Calculated properties

KTl (P-62m, hexagonal); PBEsol, harmonic; softest optical mode frequency at q = 0 in GGA-PBEsol (negative if unstable): 18 cm⁻¹; highest zone-centre vibrational frequency in PBEsol neglecting LO–TO splitting: 112 cm⁻¹; minimum phonon wavenumber over wave vectors that double the unit cell (DFT-PBEsol, negative when imaginary): 11 cm⁻¹; PBEsol frequency of the most unstable phonon mode (negative, or 0 if no mode is unstable): 0 cm⁻¹; highest phonon frequency calculated with PBEsol: 113 cm⁻¹; PBEsol mean phonon frequency ⟨ω⟩: 62 cm⁻¹
AgCo3CrSe5 (Pm, monoclinic); DFT (r2SCAN); maximum atomic magnetic moment μ_max: 2.92 Bohr magnetons; saturation magnetization: 0.00 T; energy gain of the FM state over the most stable alternative spin configuration: -112 meV per magnetic atom
Sr2NiSi3 (P6/mmm); DFT (r2SCAN); calculated VBM–CBM gap: 0.0 eV
MnFeCrO4 (Imma); DFT (r2SCAN); maximum atomic magnetic moment μ_max: 3.87 Bohr magnetons; saturation magnetization: 0.47 T; energy gain of the FM state over the most stable alternative spin configuration: -268.1 meV per magnetic atom; vs experimental value: MnFeCrO4 (spinel, Fd-3m): saturation moment per atom 0.0357 μB (4 K)
Al3O4F (P-1, triclinic); r2SCAN+rVV10; shear elastic modulus: 76 GPa; tensile modulus: 192 GPa
body-centered cubic tellurium; DFT-PBE; volumetric mass density: 7.42 g/cm^3; decomposition energy (negative if stable): 312 meV/atom; cohesive energy per atom: 2.10 eV per atom; D(EF): 0.81 per eV per atom; vs experimental value: Te (P3121): cohesive energy 47 kcal/mol, or 2.04 eV per atom; Te (hcp): density 6240 kg/m³
K2UTcO6 (Fm-3m, cubic); hybrid DFT (HSE06); Heyd–Scuseria–Ernzerhof (HSE06) energy gap Eg: 1.85 eV
LiSiBO4 (I-4, tetragonal); hybrid DFT (HSE06); V/N: 9 Å^3/atom; vs experimental value: volume 9.29 Å³/atom (diffraction)
HgGa4P4Se (R3m, rhombohedral); DFT (r2SCAN); first-step O2 uptake by mass: 32.8 %
Sr2Ni3 (P-3m1, trigonal); DFT (r2SCAN); net spin moment: 0.1 μB per atom
CsKHg2F6 (P6_3/mmc, hexagonal); DFT (r2SCAN); volumetric mass density: 5.78 g/cm^3; decomposition energy (negative if stable): 73 meV/atom; cohesive energy per atom: 2.89 eV per atom
Li2SrSiS4 (I-42m, tetragonal); r2SCANh; V/N: 20 Å^3/atom
hexagonal perovskite rubidium nickel trichloride; DFT-PBE; formation energy per atom: -1.2 eV per atom
GdBO3 (P212121); DFT-PBE; V/N: 11 Å^3/atom; vs experimental value: GdBO3 (P63/mmc): volume 12.60 Å³/atom (diffraction)
Li3SbSe3 (P6_3, hexagonal); DFT-PBE; bulk modulus B0: 15 GPa
Cr3BC (Cmcm, orthorhombic); DFT (r2SCAN); shear elastic modulus: 168 GPa; tensile modulus: 397 GPa
BaNd2ZnS5 (I4/mcm, tetragonal); DFT (r2SCAN); first-step O2 uptake by mass: 4.9 %
TlTaO3 (I4_1md, tetragonal); DFT (r2SCAN); V/N: 15 Å^3/atom
K2MgB7P9 (P1, triclinic); r2SCAN+rVV10; bulk modulus B0: 65 GPa
Cs2CuS2 (I4/mmm, tetragonal); DFT (r2SCAN) (remark: the magnetic order is undecided); maximum atomic magnetic moment μ_max: 0.30 Bohr magnetons; saturation magnetization: 0.06 T; absolute value of the spin polarization at EF: 100 %; energy gain of the FM state over the most stable alternative spin configuration: 0.0 meV per magnetic atom
Mn4Ta2O9 (P-3c1, trigonal); r2SCAN+U; net spin moment: 0.0 μB per atom
Fe4AlSi5 (Pmma, orthorhombic); r2SCAN+rVV10; formation energy per atom: -0.3 eV per atom
Zr3Fe (Cmcm, orthorhombic); DFT-PBE; V/N: 20 Å^3/atom; vs experimental value: volume 20.09 Å³/atom (diffraction)
Rb2MgSiO4 (Pc, monoclinic); DFT-PBE; V/N: 17 Å^3/atom